First-principles data

ordered Sn0.25Si0.75O2 (P2/m, No. 10) (ordered variant in P2/m) was studied in HSE06@PBE, where its calculated band gap equals 5.10 eV.
Within PBEsol, ScCuCs2Br6 (P4/mmm, No. 123) is found to have a calculated band gap of 0.00 eV.
ordered Na0.5Li0.5BiO3 (R3, No. 146) was studied in r²SCAN, where its calculated band gap equals 1.73 eV.
TiHf2N3 (C2/m, No. 12) (+2.4% [001] uniaxial strain) was studied in PBE, where its calculated band gap equals 0.00 eV.
Within GW (G₀W₀@PBE), GeSiO4 (Cmmm) (on the lattice of TiSiO4) is found to have a calculated band gap of 4.79 eV.
ordered PbGe2.5Si2.5 (Pm, No. 6) was studied in PBE0, where its calculated band gap equals 0.00 eV.
Zn3S2Se (Cm, No. 8) was studied in PBEsol, where its calculated band gap equals 1.66 eV.
Within rev-vdW-DF2, GaB3N2P2 (P-6m2, No. 187) (remark: doubtful: the gap is so narrow that the bands may be crossed or inverted) is found to have a calculated band gap of 0.09 eV.
Within HSE06, a sheet of MnI2 (on the lattice of CrI2) is found to have a calculated band gap of 3.08 eV.
Within PBE, a nanosheet of Pt3S3Te2Se (biaxially strained in plane by -1%) is found to have a calculated band gap of 1.11 eV.
HfZrCN (P-6m2) (-1% biaxial strain in the (0001) plane) was studied in AM05, where its calculated band gap equals 0.00 eV.
Within r²SCAN, GaAlAsBi (I212121, No. 24) is found to have a calculated band gap of 0.28 eV.
Within B3LYP, Y3InN4 (R-3m) is found to have a calculated band gap of 2.37 eV.
Within r²SCAN, Ru3TiO8 (C2/m, No. 12) is found to have a calculated band gap of 0.00 eV.
ordered Zr0.5Ti0.5O2 (P21/m, No. 11) (under 5 GPa) was studied in PBE, where its calculated band gap equals 2.89 eV. Experimentally, Zr0.5Ti0.5O2 (alloy, Pbcn) at ambient pressure has a band gap of 3.65 eV (diffuse reflectance at room temperature).
Ga3AsSb2 (I-4m2) (+2.4% uniaxial strain along [001], other dimensions held) was studied in PBEsol0, where its calculated band gap equals 1.11 eV.